First-principles data

formula  symmetry  system  theory  result  experimental value
SrCaTi2O6  Pmc21  -  HSE06  total magnetic moment per atom 0.00 Bohr magnetons per atom  -
MgCuSn  F-43m  -  r2SCAN  heat of formation -0.19 eV/atom  -
orthorhombic La₃Ga₃Al  Imm2, orthorhombic  -  r2SCAN+rVV10  shear modulus 31 GPa; elastic modulus 78 GPa  -
monoclinic Mn₅Fe₂  C2/c, monoclinic  -  r2SCAN  volume 13.3 Å³/atom  -
tetragonal HfCuSiAs  P4/nmm, tetragonal  -  rev-vdW-DF2  volume 15.9 Å³/atom  -
schafarzikite-type zinc antimonite  -  -  HSE06  calculated bandgap energy 3.55 eV  -
rhombohedral Ba₃NiO₄  R3c, rhombohedral  -  r2SCAN, with HSE06's ε∞  maximum phonon frequency ω_max at Γ (with NAC) 627 cm⁻¹; birefringence in the static limit 0.937  -
HgBeSe2  I-42d  temperature: 300, carriers: holes, doping: 19  r2SCAN  AMSET peak σS² along the most favorable axis divided by σS² along the least favorable axis at equal p-type doping and 300 K 1.2; p-type zT_max at 300 K for an assumed κ_lat 0.28; valence-band deformation potential 1.5 eV; ε∞ (AMSET input) 7.9; relative permittivity εr (static, AMSET input) 15.5  -
tetragonal lead bismuth niobate  -  -  r2SCAN  r2SCAN high-frequency relative permittivity 6.45  -
cubic Ba₆ZrO₈  Fm3̄m, cubic  -  AMSET (on r2SCAN's bands)  electron mobility in the photodiode 19.4 cm²/(V s); hole mobility in the photodiode 5.8 cm²/(V s)  -
β-gallium oxide  C2/m, monoclinic  -  r2SCAN, at 300 K with vibrations  phonon-corrected volume V at 300 K from the r2SCAN meta-GGA 10.60 Å³/atom  volume 10.44 Å³/atom (273 K, diffraction)
rhombohedral MnNi₄Al₃  R3̄m, rhombohedral  -  r2SCAN, at 300 K with vibrations  phonon-corrected volume V at 300 K from the r2SCAN meta-GGA 12.00 Å³/atom  -
tetragonal Ti₄ZnBi₂  I4/mcm, tetragonal  -  PBEsol  incompressibility 92 GPa  -
cubic ordered Cd₀.₇₅Zn₀.₂₅S  P4̄3m, cubic  start: r²SCAN  GW (G0W0@r2SCAN)  calculated bandgap energy 2.65 eV  -
rhombohedral magnesium selenite  R3̄, rhombohedral  -  HSE06  calculated bandgap energy 5.61 eV  -
monoclinic ordered MgSiAs₀.₅P₁.₅  C2, monoclinic  -  r2SCANh  heat of formation -0.51 eV/atom  -